Computed values

[PET-MAD-S 1.6 (machine-learned potential)] rhombohedral Sr4P2ClI (R-3m): bulk modulus B = 31 GPa
[PBEsol+SOC] tetragonal Ni5PbGe (P4/mmm), on the lattice of Pt5PbGe: D(E) averaged from about 0.2 eV below to about 0.2 eV above EF = 0.485 states/eV per atom
[HSE06] tetragonal MnFe2PtNi4 (P4/mmm) (remark: doubtful: it includes the strain energy of another functional's geometry): E_form = -0.2 eV per atom
[r2SCAN+rVV10] trigonal MoSn3Te8 (P3m1) (remark: doubtful: it relaxed to a cell whose proportions differ from the given one's by over 8%): D(E) averaged from about 0.4 eV below to about 0.4 eV above EF = 0.574 states/eV per atom, degree of spin polarisation around EF = -0.05 %, highest spin magnetic moment among all atomic sites = 0.267 μ_B
[r2SCAN+rVV10] orthorhombic Ge2SeTe (Pmn21), +2.4% biaxial strain in the (010) plane, other dimensions held: nearest-neighbor distance averaged over all atoms = 2.641 Å, minimum first-shell distance around Ge = 2.535 Å, longest Ge–neighbour distance in the first coordination sphere = 2.761 Å
[PBEsol] Ba2AuCuAs2 (P-6m2): V/N = 26 Å³/atom
[r2SCAN] tetragonal Zr4NiGa (P4/mcc): V/N = 19 Å³/atom
[PBEsol+SOC] FeIn4 (Im-3m), spins parallel: total magnetic moment per atom = 0.4 μB/atom
[PET-OMAD-S (machine-learned potential)] HfVAg (P4/nmm): V/N = 17 Å³/atom
[r2SCAN] rhombohedral Ba4O3 (R-3m), at 2 GPa: D(E) averaged from about 0.2 eV below to about 0.2 eV above EF = 0.349 states/eV per atom
[HSE06] Cd2Si (Fm-3m): D(E) averaged from about 0.2 eV below to about 0.2 eV above EF = 0.147 states/eV per atom
[HSE12s] A7 elemental phosphorus (R-3m), -1% biaxial strain in the (0001) plane: computed bandgap = 0.0 eV [experiment: unstrained P (black phosphorus (orthorhombic), Cmce): band gap = 0.33 eV (4.4 K, scanning tunneling spectroscopy)]
[rSCAN] RbY2TlSe4 (P-6m2): harmonic mean of the directional hole effective masses = 0.735 m_0
[rSCAN] tetragonal Nb2RuMo (P4/mmm): D(E) averaged from about 0.2 eV below to about 0.2 eV above EF = 0.419 states/eV per atom, Fermi-surface average of vF = 4.157 10⁵ m/s
[MACE-MPA-0 (machine-learned potential)] NaHgPbSb (F-43m): E_form = -0.2 eV per atom
[r2SCAN] rhombohedral Hf2Zr2TiS10 (R3m): E_form = -1.4 eV per atom
[PET-OMat-S (machine-learned potential)] orthorhombic LaPtSnSi (Cmcm): lowest zone-center optical phonon frequency (negative if imaginary) = -29.61 cm-1
[PBEsol+SOC] kotulskite (palladium monotelluride), +0.75% shear strain between [1-100] and [0001]: D(E) averaged from about 0.2 eV below to about 0.2 eV above EF = 0.500 states/eV per atom, Fermi-surface average of vF = 5.581 10⁵ m/s
[r2SCAN] Mg7Sn (P-6m2): E_form = 0.0 eV per atom
[PBEsol] Hf2Ni2AlAs (I-42d): harmonic mean of the directional hole effective masses = 0.507 m_0
[r2SCAN] tetragonal Ca2IrZnC (P4/mmm), at 10 GPa: V/N = 18 Å³/atom
[r2SCAN] orthorhombic Au2SiS2Se (Imm2) (remark: doubtful: it relaxed to a cell whose proportions differ from the given one's by over 8%): D(E) averaged from about 0.2 eV below to about 0.2 eV above EF = 0.031 states/eV per atom
[PBE0] cubic Au2MoO4 (Fd-3m): computed bandgap = 2.7 eV
[HISS] monoclinic C10H10Cl4N2Pt (C2/m): me* = 2.30 m_0
[PET-OMat-S (machine-learned potential)] Ti2Ir2Co2MgGa (P-4m2): bulk modulus B = 180 GPa
[RPA@r2SCAN] rhombohedral Ag2Te3 (R-3m): E_form = 0.1 eV per atom
[PBEsol] monoclinic ZrTiO4 (zirconium titanate) (P2/c), -2% biaxial strain in the (010) plane: me* = 1.83 m_0
[r2SCAN] orthorhombic CrMoPt2Ni12 (Cmmm): D(E) averaged from about 0.4 eV below to about 0.4 eV above EF = 1.274 states/eV per atom, degree of spin polarisation around EF = -20.69 %, highest spin magnetic moment among all atomic sites = 2.704 μ_B
[r2SCAN] orthorhombic Li2SiTe3 (Imm2): V/N = 30 Å³/atom
[r2SCAN+D3(BJ)] P8Se11S (P1): a = 4.419 Å, b-axis lattice constant = 9.885 Å, c-axis length = 11.39 Å, ρ_calc = 3.832 g/cm3, nearest-neighbor distance averaged over all atoms = 2.258 Å
[HSE06] triclinic SiO2 (silicon(IV) oxide) (P1): computed bandgap = 7.6 eV [experiment: SiO2 (phase not stated): band gap = 9.0 eV (indirect)]
[HSE06+D3(BJ)] rhombohedral In3Se4 (R-3m): D(E) averaged from about 0.2 eV below to about 0.2 eV above EF = 0.147 states/eV per atom